Computed values

Ni-Au-In-Bi compound NiAu₃InBi (space group #156)
functional: PBEsol+DMFT
largest paramagnetic-state d-shell local moment at long times: 0.085 Bohr magnetons
largest instantaneous d-electron local moment: 0.949 Bohr magnetons
mass enhancement m*/m: 1.199

RhNi5Cu4 (space group P4/mmm)
functional: DFT (LDA)
remark: doubtful
electron spin polarization in an energy window around EF: -12.81 %

Nb-W-Ir-Cu compound NbWIrCu (space group #25)
functional: MS2
computed energy band gap: 0.00 eV

LuMoFe (space group Imma)
functional: SevenNet-0 (machine-learned potential)
mean atomic volume: 17.6 Å3/atom

Mg₂Na₂AsP (space group #115), with the lattice vectors of Na₂Cd₂AsP
functional: DFT-PBEsol
computed Eg^dir: 1.121 eV

CoTi2Se4 (space group C2/m)
functional: hybrid DFT (HSE06)
computed energy band gap: 0.00 eV

triclinic CaGe₂O₅
functional: PET-OMat-S+D3(BJ) (machine-learned potential)
mean atomic volume: 11.6 Å3/atom
experiment: volume 11.35 Å³/atom (diffraction)

Ti-Ni compound TiNi₇ (space group #187)
functional: hybrid DFT (HSE06)
electron spin polarization in an energy window around EF: -34.71 %
maximum local spin moment: 1.013 Bohr magnetons